We ran r2SCAN on IrAgF5 (C2/c, #15) and found that its maximum integrated spin magnetization within an atomic sphere is 0.47 μ_B, its average spin splitting in the highest 1 eV of occupied states is 0.023 eV and its average spin splitting in the lowest 1 eV of unoccupied states is 0.017 eV.
We ran r2SCAN on hexagonal plutonium trihydride (P63/mmc, #194) and found that its maximum integrated spin magnetization within an atomic sphere is 4.12 μ_B.
When bilayer iridate Ir2Sr3O7 (I4/mmm, #139) is calculated with r2SCAN, the maximum integrated spin magnetization within an atomic sphere is 0.43 μ_B. When Ir2Sr3O7 (Ccce) is measured, the ordered moment is 0.36 μB (for Ir).
When Np2LaTl3Te6 (C2/m, #12) is calculated with r2SCAN+rVV10, the maximum integrated spin magnetization within an atomic sphere is 3.83 μ_B.
When technetium tribromide (Pmmn, #59) is calculated with r2SCAN+rVV10, the maximum integrated spin magnetization within an atomic sphere is 1.01 μ_B and the energy of the most stable non-altermagnetic spin configuration with respect to the most stable altermagnetic one is -38 meV per magnetic atom.
When MnLaN2 (Pmmn, #59) is calculated with r2SCAN, the maximum integrated spin magnetization within an atomic sphere is 2.93 μ_B.
When MoAgCs2Cl6 (R-3m, #166) is calculated with r2SCAN+U+rVV10, the maximum integrated spin magnetization within an atomic sphere is 2.17 μ_B.
When Ir2USi2 (I4/mmm, #139) is calculated with r2SCAN, the maximum integrated spin magnetization within an atomic sphere is 2.30 μ_B. In the lab, Ir2USi2 (CaBe2Ge2 type, P4/nmm) shows an ordered moment of 0.1 μB (for U, neutron diffraction).